First-principles data

MACE-MPA-0 (machine-learned potential) run on HfSiC2 in #160 finished: atomic volume = 13.5 Å³ per atom
PBE+rVV10L run on Hf3TaS6Se2, 2D slab, +1.5% in-plane biaxial strain finished: work function Φ = 5.17 eV
PBE run on Mn3GeC2 in #194 finished: largest local magnetic moment (spin contribution) = 2.140 Bohr magnetons
HSE06@PBE run on Na4BrCl3 in #221, (001) plane strained biaxially by +4.5%, remaining dimensions unchanged finished: calculated band gap = 5.80 eV
MS2 run on Al2PSb in P3m1 finished: electron effective mass m* = 0.19 mₑ
r²SCAN+rVV10 run on Ba2SrCaTi4O12 in I4/mmm, -1% biaxial strain in the (110) plane finished: strain energy = 2.870 meV per atom, avg. in-plane stress (+ = tension) = -3.869 GPa
PBEsol run on In2GaSbAs2 in #156, -0.8% [0001] uniaxial strain finished: atomic volume = 28.4 Å³ per atom
PET-OMat-S (machine-learned potential) run on K2PtC2 in P-3m1, +4.5% biaxial strain in the (11-20) plane, other dimensions held (remark: without LO-TO splitting) finished: highest-frequency Γ mode without LO–TO splitting = 1690 cm-1; vs experiment: unstrained K2PtC2 (P-3m1): highest zone-centre phonon = 1840 cm⁻¹ (powder, Raman)
MACE-MPA-0 (machine-learned potential) run on Co2PtNi in C2/m finished: G_VRH = 101.8 GPa, Hill-averaged Young's modulus = 264.0 GPa, Poisson's ratio (Voigt–Reuss–Hill average) = 0.296, longitudinal sound velocity vl (polycrystalline) = 5.315 km/s, transverse sound velocity vt of the polycrystalline aggregate = 2.860 km/s, elastic Debye temperature θD = 410.8 K
PBE run on GeIn2S2Te2 in Imm2 finished: atomic volume = 26.8 Å³ per atom
SevenNet-0 (machine-learned potential) run on Cd7HgSe8 in #8 (remark: without LO-TO splitting) finished: highest-frequency Γ mode without LO–TO splitting = 174 cm-1
PBE run on SnSiC2 in #115, keeping the GeSiC2 lattice finished: softest optical mode frequency at q = 0 (negative if unstable) = 232.9 cm-1, ⟨ε∞⟩ = 7.842, static refractive index n(0) averaged over directions = 2.800, double refraction (ne − no) = 0.037
TPSS run on Ti2NbN3 in #59 (remark: doubtful: it includes the strain energy of another functional's geometry) finished: total energy with respect to the Pmmm-ordered phase = -9.385 meV per atom
LAK run on GeSi3C3Sn in #25 finished: D(E) averaged from about 0.2 eV below to about 0.2 eV above EF = 0.140 states/eV per atom
PBEsol run on CoB in Pnma, -1% uniaxial strain along [100] finished: atomic volume = 7.5 Å³ per atom; vs experiment: unstrained CoB (Pnma): volume = 7.86 Å³/atom (diffraction)
r2SCAN run on IrPt7Si8 in #6, -1.5% (100) biaxial strain finished: unit-cell edge length a = 5.645 Å, b = 7.089 Å, c-axis length = 5.882 Å, mass per unit volume = 12.58 g/cm^3, mean nearest-neighbour (NN) spacing = 2.409 Å, minimum first-shell distance around Pt = 2.408 Å
MACE-MPA-0 (machine-learned potential) run on Nb3Mo3Co7 in R3m, +2% uniaxial strain along [0001] finished: atomic volume = 13.2 Å³ per atom
PBEsol run on Hg3Te2S in #164 finished: calculated band gap = 0.00 eV
PBEsol run on B1 zirconium nitride, +2.25% [001] uniaxial strain finished: atomic volume = 12.0 Å³ per atom; vs experiment: unstrained ZrN (Fm-3m): volume = 11.99 Å³/atom (diffraction)
LDA run on InScN2 in #156, P3m1 ordering, 50% unlike pairs finished: energy difference ΔE with respect to the P3m1 arrangement having 25% dissimilar-atom pairs = 21.56 meV per atom
PBEsol run on bcc lithium finished: mass per unit volume = 0.573 g/cm^3, mean nearest-neighbour (NN) spacing = 2.968 Å, unit-cell edge length a = 3.427 Å, smallest separation between any lithium atom and another atom = 2.968 Å; vs experiment: density = 0.53 g/cm³, a = 3.509 Å (bcc, 293 K)
PBE run on Ta2TiVC4 in P2/m, +2% biaxial strain in the (010) plane finished: D(E) averaged from about 0.2 eV below to about 0.2 eV above EF = 0.399 states/eV per atom, strain energy = 15.95 meV per atom, avg. in-plane stress (+ = tension) = 11.91 GPa
MS2 run on SnPbGe2Se4 in Pm, +2.25% biaxial strain in the (001) plane finished: calculated band gap = 0.77 eV
PBE+D3(BJ) run on NbPt3S6Se2 in P2/m, -3% biaxial strain in the (100) plane finished: calculated band gap = 0.00 eV
PET-OMat-S (machine-learned potential) run on Pd2NiSi6 in #139 finished: softest optical mode frequency at q = 0 (negative if unstable) = 65.00 cm-1
PBEsol run on Mg2Cd3Zn3O8 in #156, -2.4% [0001] uniaxial strain (remark: doubtful: the gap is so narrow that the bands may be inverted) finished: mh* (harmonic average over directions) = 0.610 mₑ
r²SCAN+D3(BJ)-ATM run on MgZnO2 in #160, +2.4% (0001) biaxial strain finished: strain energy = 11.01 meV per atom, avg. in-plane stress (+ = tension) = 6.139 GPa
PET-OMAD-S (machine-learned potential) run on InGaAsSb in Pmm2 finished: heat of formation = -0.14 eV per atom
WC run on HfZrSiGe in #6, +1% (001) biaxial strain finished: D(E) averaged from about 0.2 eV below to about 0.2 eV above EF = 0.308 states/eV per atom
PBEsol run on Hf6O in #163, +1% (0001) biaxial strain finished: atomic volume = 19.2 Å³ per atom
mBJ run on MgCd2Zn3O6 in #8, (100) plane strained biaxially by +3.6%, remaining dimensions unchanged finished: electron effective mass m* = 0.34 mₑ
r²SCAN+rVV10 run on Ba2ZrPbO6 in #123 finished: calculated min. direct gap = 1.980 eV